First-principles data

At the PET-OMAD-S (machine-learned potential) level, orthorhombic ordered Zr₀.₅Ti₀.₅O₂ [Cmmm, orthorhombic] shows a volume of 11.5 Å³/atom.
At the r²SCAN+D4 level, tetragonal KCdSb [P4/nmm, tetragonal] shows a volume of 31.7 Å³/atom.
At the PBEsol level, MnP-type PdSn shows a volume of 19.0 Å³/atom. When it is measured, the volume is 18.74 Å³/atom (diffraction).
At the PET-OMat-S (machine-learned potential) level, tetragonal Ca₂BiTaO₆ [P4/mmm, tetragonal] (at 12 GPa) shows a volume of 14.0 Å³/atom.